Computed values

At the PBEsol level, SnGe4STe4 (11-20) (R3m, No. 160) (d_slab = 8.4 Å) shows a mean distance to the nearest neighbour of 2.693 Å, a distance between the film's outermost nuclei of 6.516 Å and a shortest distance between two atoms of 2.437 Å.
According to PBEsol, half-Heusler YNiBi (110) (F-43m, No. 216) (d_slab = 11.3 Å) has a surface energy of 1.28 J/m2.
According to PBEsol, AgCuSn (100) (I4/mmm, No. 139) (d_slab = 8.2 Å) has a mean distance to the nearest neighbour of 2.626 Å, a distance between the film's outermost nuclei of 7.249 Å and a shortest distance between two atoms of 2.576 Å.
According to r2SCAN, rock salt ScN (001) (Fm-3m, No. 225) (d_slab = 6.8 Å) (remark: doubtful: it includes the strain energy of another functional's geometry) has a surface energy of 1.39 J/m2.
At the r2SCAN level, a (010) film of Ni4GeSi (thickness: approx. 10 Å, indexing: ordered cell, substitution: Pt for outermost Ge) shows a calculated band gap of 0.00 eV.
At the SevenNet-0 (machine-learned potential) level, a sheet of SbGaSe2Te (R3m, No. 160) (thickness of 3 layers) (remark: doubtful: it includes the strain energy of another functional's geometry) shows a cleavage energy of -0.17 J/m2.
At the PBE+D3 level, Cd3ZnO4 (010) (C2/m, No. 12) (d_slab = 4.9 Å) (remark: doubtful: the gap is so narrow that the bands may be crossed or inverted) shows a calculated smallest direct gap of 0.086 eV. Experimentally, bulk Cd3ZnO4 (alloy, Fm-3m) has an optical gap of 2.8 eV.
At the PET-OMat-S (machine-learned potential) level, a neutral Sn vacancy in TiSnSe4 (P-3m1, No. 164) (24 atoms per supercell, pure elements as reference) (remark: doubtful: it includes the strain energy of another functional's geometry) shows a formation energy of 3.38 eV.
According to revPBE, L10 TiGa (110) (d_slab = 9.8 Å) has a density of states within about 0.2 eV of the Fermi level of 0.811 states/eV per atom.
At the PBE level, neutral interstitial O in bixbyite Gd2O3 (40-atom host supercell, Gd-rich regime) shows a formation energy of 6.79 eV.
At the PBEsol level, SnGe3O8 (C2, No. 5) shows a highest zone-centre vibration of the computed cell of 898.0 cm⁻¹.
At the HSE06 level, In5GaPSb5 (Cm, No. 8) (remark: doubtful: the step to a band edge, which was taken from another method's bands, may not hold here) shows a calculated band gap of 0.00 eV.